Simulation summary

PBEsol+DMFT run on TiTe (titanium(II) telluride) (P6̄m2, #187) finished: maximum long-time d-shell magnetic moment in the paramagnetic phase = 0.125 Bohr magnetons, largest equal-time local magnetic moment of any d shell = 1.704 Bohr magnetons, m*/m_band = 1.327
PBEsol run on KTl2InBr4 (P2/m) finished: V/N = 35.0 Å³ per atom
EAM (force field) run on Ni₂CuAl₃ (Cmmm, #65), P = 10 GPa finished: minimum optical phonon frequency ω_min at the Γ point (imaginary modes negative) = 55.99 1/cm
HSE06 run on Co₂AlSi (Fm3̄m, #225), +1.6% biaxial strain parallel to (110) finished: net spin moment = 0.36 Bohr magnetons per atom
PBEsol0 run on Zr₂N₂O (C2/m, #12) (remark: without LO-TO splitting) finished: highest phonon wavenumber at q = 0 (without LO–TO splitting) = 711 1/cm
LDA run on trirutile-type MgBi₂O₆, +0.5% biaxial strain parallel to (001) (remark: doubtful: the k-points may have missed a band edge, or a crossing of bands) finished: calculated lowest direct band-gap energy E_dir = 0.580 eV; vs observed: MgBi2O6 (P42/mnm): optical gap 1.8 eV (at an unstated temperature, on a degenerate n-type polycrystal)
PBEsol run on SrCdIn₂Sn (I4mm, #107) finished: mean density of states in a window of roughly ±0.2 eV centred on E_F = 0.297 states/eV per atom, ħω_p (directional average) = 3.531 eV, bare in-plane plasma frequency ω_p,ab = 3.916 eV, Drude plasma frequency for light polarized along c = 2.596 eV, direction-averaged ρλ = 30.61 10⁻¹⁶ Ω m², product of resistivity and electron mean free path in the ab plane = 25.69 10⁻¹⁶ Ω m²
GAM run on MoIr₅ (Cmmm, #65), P = 12 GPa finished: mean density of states in a window of roughly ±0.2 eV centred on E_F = 0.750 states/eV per atom
LDA run on Al₃PAs₂ (I4̄m2, #119) (remark: doubtful: it includes the strain energy of another functional's geometry) finished: formation energy per atom = -0.53 eV per atom
r2SCAN+rVV10+SOC run on Sn₂Ge₂SeTe₃ (R3m, #160) (remark: doubtful: it includes the strain energy of another functional's geometry) finished: formation energy per atom = -0.18 eV per atom
r²SCAN run on KNaNb₂O₆ (NKN) (Pm, #6), -0.75% biaxial strain parallel to (001) finished: lattice constant a = 4.020 angstrom, lattice parameter b = 3.911 angstrom, cell parameter along the c axis = 8.059 angstrom, calculated density = 4.507 g/cm3, average nearest-neighbor distance = 2.033 angstrom, ε_⊥ (normal to the (001) plane) = 1.072 %; vs observed: unstrained K0.5Na0.5NbO3 (alloy, Amm2): density 4.46 g/cm³ (hot-pressed, dense ceramic)
HSE06 run on ScZrIn (Cmcm, #63) (remark: doubtful: a missing or small moment may come from starting with too little spin, or none) finished: mean density of states in a window of roughly ±0.4 eV centred on E_F = 0.957 states/eV per atom
LDA run on Te₄As₃PI₄ (P3m1, #156), +1.6% [11̄00] uniaxial strain finished: V/N = 29.5 Å³ per atom
PBEsol run on HAlO₂ (R3m, #160) finished: calculated lowest direct band-gap energy E_dir = 5.932 eV
HSE06 run on BaSrSn₂S₄ (P2/m, #10) finished: electron band mass = 0.29 m0
r²SCAN run on Ga2Al2Bi3Sb (C2) finished: max. Γ phonon freq. (computed cell) = 298.5 1/cm, mixing energy relative to GaAlBi₂ and GaAlSb₂ in the I4̄2d structure = 3.568 meV atom⁻¹
PET-OMat-S (machine-learned potential) run on AgCu2InS4 (I-42m) finished: formation energy per atom = -0.29 eV per atom
PBEsol+SOC run on awaruite (Ni₃Fe) finished: calculated energy band gap = 0.00 eV
HSE06 run on MgTlInZnF₆ (F4̄3m, #216) finished: V/N = 14.1 Å³ per atom
HSE06 run on ScAgSe₂ (P3m1, #156) finished: calculated energy band gap = 2.12 eV
r2SCAN+SOC run on Au₂SnCuIn₂ (P4̄m2, #115) finished: mean density of states in a window of roughly ±0.2 eV centred on E_F = 0.360 states/eV per atom
r²SCAN run on AlSb (aluminium antimonide) (P4₂/mnm, #136) finished: calculated energy band gap = 1.08 eV; vs observed: AlSb (zincblende, F-43m): band gap 1.62 eV
PBEsol run on K2CaBr4 (C2/m) finished: bulk modulus K = 14 GPa
PBEsol+DMFT run on TiCrC₂ (R3m, #160) finished: calculated energy band gap = 0.00 eV